Calculated properties

With DFT-PBE, we obtain for GeSn2SiO8 [Imm2] a formation energy per atom of -1.79 eV per atom. With DFT-r2SCAN, we obtain for the point defect Hf_V in zinc metavanadate [C2, monoclinic] (substituted fraction x = 1/8) a net magnetic moment of the simulation cell (spin only) of 1 μB and a largest atomic spin magnetic moment of 0.419 μB. Calculations on hafnium oxide [P4_2/nmc, tetragonal] with DFT-PBE (remark: doubtful: it includes the strain energy of another functional's geometry) yield a formation energy per atom of -3.40 eV per atom. As measured, HfO2 (monoclinic, P21/c) has a formation enthalpy of -1144.7 kJ/mol, or -3.9547 eV/atom (298 K). With DFT-PBEsol, we obtain for the point defect N_O (site 3 of 6) in Nb1 O5 Ta1 [Pmm2, orthorhombic] (10% N-doped) a net magnetic moment of the simulation cell (spin only) of 1 μB. Calculations on the (110) surface of zinc-blende GaN [F-43m] (11.3 Å film) with DFT-PBE yield an electron affinity of 4.32 eV. Experimentally, GaN (P63mc) has an electron affinity of 4.1 eV. Calculations on Al substituting for Zn (site 1 of 5) in HgZn5S3Se3 [P3m1] (1 in 15) with PET-MAD-S 1.6+D3(BJ) (machine-learned potential) yield an energy of substitution of -0.14 eV. Calculations on the (11-20) surface plane of Al1 Mg1 [R-3m, rhombohedral] (9.1 Å thick film) with DFT (LDA) (remark: doubtful) yield an electronic DOS in a window of about ±0.2 eV centered on the Fermi energy of 0.465 states/eV per atom. With DFT-r2SCAN, we obtain for the point defect Hg_Ga in As2 Ga1 K2 Na1 [C2/c, monoclinic] (substituted fraction x = 1/4) a cell parameter a of 9.466 Å, a unit cell dimension b of 15.00 Å, a lattice constant c of 6.681 Å, a mean distance between the dopant and its 4 nearest neighbours of 2.746 Å and a volume change per atom of 1.671 %. With DFT-PBE, we obtain for the (11-20) surface of Ga2AlAs3 [P3m1] (8.1 Å film) an electron affinity of 3.99 eV. With DFT-r2SCAN, we obtain for the neutral point defect O_i in alpha′-Ag3In [Pm-3m, cubic] (32-site supercell) an electronic DOS in a window of about ±0.4 eV centered on the Fermi energy of 0.277 states/eV per atom. With DFT-HSE06, we obtain for tetragonal SrTiO3 [I4/mcm] a calculated E_g of 3.37 eV. Experimentally, it has a band gap of 3.25 eV (perovskite, single crystal, 8 K, time-gated photoluminescence). Calculations on the (100) surface plane of In1 La2 Ni2 [P4/mbm, tetragonal] (7.5 Å thick film) with DFT-PBEsol yield a mean nearest-neighbour (NN) spacing of 2.574 Å, a slab thickness d between the centres of the outermost atoms of 6.474 Å and a shortest interatomic distance of 2.427 Å.